trigonal germanium(II) telluride (space group P3m1), 2D slab, layer count 1 by rVV10 → calculated smallest direct gap 1.828 eV
H2InPO5 (space group P-1), (001) surface, 13.0 Å film by hybrid DFT (HSE06) → calculated smallest direct gap 5.144 eV
triclinic NaPSe3 (space group P-1) by hybrid DFT (HSE06) → calculated smallest direct gap 2.142 eV
LiCaGaF6 (space group P312), (11-20) surface, 5.1 Å film by r²SCAN-L → calculated smallest direct gap 5.700 eV
BaSrSi (space group F-43m) by N12-SX → calculated smallest direct gap 0.496 eV
BaCu2P4 (space group Fddd), (010) surface, 5.0 Å film by hybrid DFT (HSE06) → calculated smallest direct gap 0.660 eV
trigonal SrRhO6I (space group P312) by HISS+SOC → calculated smallest direct gap 4.904 eV
rhombohedral Li4BaBi2 (space group R-3m) by r²SCAN+D3(BJ) → calculated smallest direct gap 1.191 eV
Mg2Zn3Se2Te3 (space group R3m), (11-20) surface, 8.5 Å film by EV93 → calculated smallest direct gap 2.223 eV
orthorhombic dicalcium stannate (100) (space group Pbam), d_slab = 8.6 Å by DFT (r2SCAN) → calculated smallest direct gap 2.182 eV [experimental value: bulk Ca2SnO4 (Pbam): band gap 5.05 eV]
diboron trioxide-II (010), d_slab = 6.9 Å by hybrid DFT (HSE06) → calculated smallest direct gap 8.437 eV
tetragonal MgZnO2 (100) (space group P4/nmm), d_slab = 4.5 Å by hybrid DFT (HSE06) → calculated smallest direct gap 1.407 eV [experimental value: MgZnO2 (alloy, P63mc): band gap 4.5 eV (film)]